Calculated properties

At the r²SCAN level, ordered Sr1.5Ca1.5Zn (Pmmm) shows a volume of 37.6 Å³/atom. At the PBEsol level, Fe6InSi (R-3m) shows a volume of 11.8 Å³/atom. At the r²SCAN level, PdCd (Pm-3m) shows a volume of 17.0 Å³/atom. Measurements on PdCd (P4/mmm) find a volume of 16.64 Å³/atom (diffraction). At the PET-OMat-S (machine-learned potential) level, ordered PbZn2S0.5Se2.5 (P3m1) shows a volume of 27.3 Å³/atom. According to HSE06, Ni2GeS4 (Fd-3m) ((001) in-plane biaxial strain of +1.5%) (remark: doubtful: the cells may differ in a second way, such as a distortion that only some of them made, so their differences needn't come from the stated change) has a volume of 16.1 Å³/atom. At the PET-OMat-S (machine-learned potential) level, ZrNbCN (P4/mmm) shows a volume of 11.8 Å³/atom. According to HSE06, Ag2KAsO4 (I222) has a volume of 15.8 Å³/atom. As measured, Ag2KAsO4 (I-42m) has a volume of 15.42 Å³/atom (293 K, diffraction). At the r²SCAN level, NiIn4Ag (P4/mmm) (+0.5% biaxial strain in the (001) plane) shows a volume of 20.7 Å³/atom. At the PBEsol level, ordered Zr1.5Ti0.5VGe2 (Amm2) shows a volume of 16.7 Å³/atom. At the PBEsol level, AlGaMgSe2TeS (P1) (ordering with P1 symmetry, 100% of pairs unlike) shows a volume of 25.8 Å³/atom. According to PET-MAD-S 1.6 (machine-learned potential), ZnTiF6 (Fm-3m) (at 4 GPa) has a volume of 14.0 Å³/atom. At the PBEsol level, orthorhombic IrSi ((001) in-plane biaxial strain of +1%) shows a volume of 14.2 Å³/atom. As measured, unstrained IrSi (Pnma) has a volume of 13.99 Å³/atom (diffraction). At the MACE-MPA-0 (machine-learned potential) level, LaP2 (Fm-3m) shows a volume of 25.6 Å³/atom. As measured, LaP2 (Cc) has a volume of 22.77 Å³/atom (diffraction). At the PET-OMat-S (machine-learned potential) level, NiRu5W2 (Amm2) shows a volume of 13.9 Å³/atom. At the PBEsol level, Ni6CoFeB4 (Amm2) (pressure: 4 GPa) shows a volume of 8.4 Å³/atom. At the vdW-DF-cx level, RbCl3 (R-3m) shows a volume of 42.5 Å³/atom. According to SCAN+rVV10, C18H10Cl2N2O4 (P21/c) has a volume of 9.6 Å³/atom. In experiments on C18H10Cl2N2O4 (P21/c), the volume is 10.73 Å³/atom (300 K, diffraction). At the r²SCAN+D3(BJ) level, C6H8N2O2 (P2_1/c) ((010) in-plane biaxial strain of -2%) shows a volume of 8.1 Å³/atom. Measurements on unstrained C6H8N2O2 (P21/c) find a volume of 9.13 Å³/atom (100 K, diffraction). At the PBEsol level, CuFeSbAsO6 (R3) shows a volume of 11.7 Å³/atom. According to HSE06, Rb2InGaAs2O (Cm) (at 1 GPa) has a volume of 25.6 Å³/atom. According to PBEsol, Ir3MoSc4 (I4/mmm) has a volume of 16.4 Å³/atom. According to PBEsol, Ag5Si (P-62m) has a volume of 16.2 Å³/atom. According to GAM, AlGa2As3 (C222) has a volume of 24.5 Å³/atom. According to PET-MAD-S 1.6 (machine-learned potential), La4PSe3 (I4/mmm) has a volume of 28.2 Å³/atom.